Simulation summary

SevenNet-0 (machine-learned potential) run on ZrSSe, ultrathin sheet, biaxially strained in plane by +1% (remark: without LO-TO splitting) finished: highest optical phonon frequency at Γ = 304 cm⁻¹
PBE run on akimotoite (MgSiO3) (R-3, rhombohedral) (remark: without LO-TO splitting) finished: highest optical phonon frequency at Γ = 759 cm⁻¹ [observed: highest zone-centre phonon 802 cm⁻¹ (powder, 293 K, Raman spectroscopy)]
LDA run on GeBi3SbS7 (P3m1) (remark: without LO-TO splitting) finished: highest optical phonon frequency at Γ = 275 cm⁻¹
PET-OMAD-S+D3(BJ) (machine-learned potential) run on In5BP2As4 (P1, triclinic) (remark: without LO-TO splitting) finished: highest optical phonon frequency at Γ = 729 cm⁻¹